In experiments on KCuSe (P63/mmc), the volume is 24.06 Å³/atom (diffraction). HSEsol gives KCuSe (P6₃/mmc) a V/N of 23.6 A^3/atom.
r2SCAN meta-GGA predicts that Ca₅Ni₉As₇ (P6̄) has a V/N of 16.7 A^3/atom.
r2SCAN meta-GGA gives La₂Al₃Si (Pmm2) a V/N of 24.3 A^3/atom.
As measured, Ba3W2O9 (R-3c) has a volume of 14.80 Å³/atom (diffraction). r2SCAN meta-GGA gives Ba₃W₂O₉ (R3̄c) a V/N of 14.9 A^3/atom.